Simulation summary

At the time-dependent LDA level, CrBe4C3 (space group R-3m) shows a TDDFT principal electron energy-loss peak position of 23.9 eV.
At the r2SCAN level, HfZrO4 (space group P21) shows a density ρ of 8.20 g/cm³, a decomposition energy ΔEd (compound minus competing phases) of 19 meV atom⁻¹ and an energy of cohesion of 7.66 eV atom⁻¹.
At the r²SCAN+U level, LiMnO2 (space group Pmmn) shows a net magnetization of 0.00 μB/atom.
According to r²SCAN+rVV10, averaged at 300 K, Mn3SeS2 (space group Immm, #71) has an avg. mh* of 0.40 m0.
At the r²SCAN+rVV10 level, CsPdCl3 (space group Pm-3m) (no spin) shows a ΔEf of -1.43 eV atom⁻¹.
At the r²SCAN, for the best-conducting or the mean polarisation level, CsKAu (space group C2/m, #12) shows a lowest plasmon excitation energy (polarization-averaged or polarized along the best-conducting direction) of 1.88 eV.
According to r²SCAN, of the electrons alone, at long wavelengths, Na2Ti3O7 (space group P21/m, #11) has an index of refraction of 2.045 and a birefringence of 0.266.
At the Boltzmann equation in r²SCAN+rVV10 level, Ra3SiO (space group Pnma, #62) (temperature: 300) shows a direction-averaged lattice contribution to the thermal conductivity at 300 K from Boltzmann transport theory at the r2SCAN level of 1.11 W/m·K, a lattice thermal conductivity along the least conductive direction at 300 K (BTE, r2SCAN) of 1.03 W/m·K and a lattice thermal conductivity anisotropy ratio κ_max/κ_min at 300 K (BTE, r2SCAN) of 1.13.
According to r2SCAN, Hf3GeO8 (space group P2, #3) (remark: without LO-TO splitting) has an ω_max(Γ) of 787 1/cm.
According to r2SCAN, Bi2TeS2 (space group P3m1) has a volume per atom of 30.3 Å3/atom.
According to r2SCAN, HfTe3 (space group C2/m) has an ωp,min over all directions of 1.06 eV, a maximum plasma frequency over all directions of 5.84 eV, a root mean square Fermi velocity of 7.15 10⁵ m/s, a resistivity × mean free path (ρλ) of 30.1 10⁻¹⁶ Ω m², a resistivity times electron mean free path along the axis where the product is smallest of 14.2 10⁻¹⁶ Ω m² and a resistivity times electron mean free path along the axis where the product is largest of 211.8 10⁻¹⁶ Ω m².
At the r²SCAN+rVV10 level, SrBi2S4 (space group R-3m, #166) shows a ΔEf of -0.99 eV atom⁻¹.
According to an optimally tuned hybrid with spin-orbit coupling, Zr(BO3)F (space group Pmma, #51) has a calculated band gap of 6.95 eV.
At the r2SCAN level, Zr6TcBi2 (space group P-62m, #189) shows a ΔEf of -0.38 eV atom⁻¹.
At the PBEsol level, LiIn3Bi (space group P4mm, #99) (compare: mixture) shows a DFT energy gap at the PBEsol level of 0.00 eV.
According to r2SCAN, KLiZrF6 (space group F-43m) has a net magnetization of 0.00 μB/atom.
At the r2SCAN level, KReO4 (space group C2/m, #12) shows a ΔEf of -2.02 eV atom⁻¹. In the lab, KReO4 (I41/a) shows a formation enthalpy of -264.02 kcal/mol (298 K).
At the r²SCAN+rVV10 level, CaNiSb (space group F-43m, #216) shows a ΔEf of -0.58 eV atom⁻¹.
At the r²SCAN+rVV10 level, GaO(OH) (space group R3m) (substrate: TiN(111)) shows an ε_misfit on TiN(111) (best simple lattice match) of 0.3 %, a misfit strain for the best symmetry-preserving match to TiN(111) of 0.3 %, a lattice mismatch strain with TiN(111) for the best simple match that retains symmetry of 0.3 % and a MCIA on TiN(111) (mismatch ≤ 2%) of 8.00 Å².
At the r²SCAN+rVV10 level, V7CrB8P4 (space group P-6m2, #187) shows a density ρ of 5.31 g/cm³, a decomposition energy ΔEd (compound minus competing phases) of 16 meV atom⁻¹, an energy of cohesion of 5.94 eV atom⁻¹ and an electronic DOS g(EF) of 0.48 per eV per atom.
According to r²SCAN+rVV10, Sr8H8I5Br3 (space group P4mm, #99) has a ΔEf of -1.47 eV atom⁻¹.
According to HSE06, β-CuI (space group P-3m1, #164) has a calculated smallest valence-to-conduction band separation at the same k-point of 3.00 eV, a density ρ of 5.20 g/cm³ and a decomposition energy ΔEd (compound minus competing phases) of 8 meV atom⁻¹. In the lab, CuI (cubic, F-43m) shows a density of 5.67 g/cm³ (298 K). In the lab, CuI (sphalerite, F-43m) shows a band gap of 2.95 eV (298 K, direct).
According to anisotropic Eliashberg theory in r²SCAN, HfCuSi2 (space group P4/nmm) has an anisotropic Eliashberg Tc (r2SCAN) of 0.3 K.
According to r2SCAN, HfAs (space group Fm-3m, #225) has a logarithmic moment ω_log of the Eliashberg spectral function at the r2SCAN level of 7.9 meV, a clean-limit London penetration depth of 44 nm, a r2SCAN superconducting coherence length in the clean limit of 71 nm, a superconducting gap variation over the Fermi surface (r2SCAN) of 60 % and a twice the first moment of the Eliashberg function α²F(ω) in r2SCAN of 130 meV².
At the r²SCAN+D4 level, BiAsO4 (space group P21/m, #11) shows a net magnetization of 0.00 μB/atom.
At the HSE06 level, zinc-blende ZnS (space group F-43m, #216) shows a calculated band gap of 3.28 eV. Experimentally, ZnS (F-43m) has a band gap of 3.8 eV (sphalerite, p-type).
At the r2SCAN level, ordered W0.25Mo0.75C (space group P-6m2, #187) shows an ωp,min over all directions of 3.56 eV, a maximum plasma frequency over all directions of 4.07 eV, a root mean square Fermi velocity of 5.81 10⁵ m/s, a resistivity × mean free path (ρλ) of 19.1 10⁻¹⁶ Ω m², a resistivity times electron mean free path along the axis where the product is smallest of 17.7 10⁻¹⁶ Ω m² and a resistivity times electron mean free path along the axis where the product is largest of 22.6 10⁻¹⁶ Ω m².
According to r2SCAN, ZnSeO3 (space group P21/c) has a density ρ of 4.75 g/cm³, a decomposition energy ΔEd (compound minus competing phases) of 6 meV atom⁻¹ and an energy of cohesion of 3.69 eV atom⁻¹. Experiment gives ZnSeO3 (β) a density of 4.71 g/cm³.
At the r²SCAN+rVV10 level, CuZnS2 (space group P-3m1) shows a density ρ of 4.47 g/cm³, a decomposition energy ΔEd (compound minus competing phases) of 186 meV atom⁻¹, an energy of cohesion of 3.44 eV atom⁻¹ and an electronic DOS g(EF) of 0.13 per eV per atom.
According to r²SCAN+rVV10, OsSb2 (space group Pnnm) has a position of the strongest Raman peak of 183 1/cm, a Raman efficiency of the most intense line above 50 cm⁻¹ of 3906.7 10⁻⁹ per cm and steradian, a differential Raman cross-section per unit volume summed over all non-LO lines above 50 cm⁻¹ of 6819.2 10⁻⁹ per cm and steradian, an area fraction of the most intense Raman band among all bands above 50 cm⁻¹ (excluding longitudinal modes) of 57 % and a maximum phonon frequency ω_max at the Gamma point (no NAC) of 235 1/cm.
At the PBEsol level, BaMg3Al2 (space group P6/mmm) shows a ΔEf of -0.06 eV atom⁻¹.
According to HSE06, beta-V2O5 (space group P21/m) has a calculated smallest valence-to-conduction band separation at the same k-point of 3.21 eV. When V2O5 (Pmmn) is measured, the smallest direct gap is 2.3 eV (powder, diffuse reflectance).